DFT results

rhombohedral AlN (aluminum nitride) (R3m) by MEAM (force field) => cell volume per atom 10.4 Å³ per atom [experiment: AlN (P63mc): volume 10.43 Å³/atom (diffraction)]
trigonal In2GaAlAs4 (P3m1), at the lattice parameters of In2GaAlP4 by PET-OMAD-S (machine-learned potential) => lowest zone-centre optic mode frequency (negative when imaginary) 19.27 cm⁻¹
monoclinic SrCaS4 (P2/c) by LDA => formation energy from the elements -1.53 eV atom⁻¹
cubic BaFeO3, biaxially strained by +2.4% in the (111) plane by r2SCAN+SOC => computed band gap 0.00 eV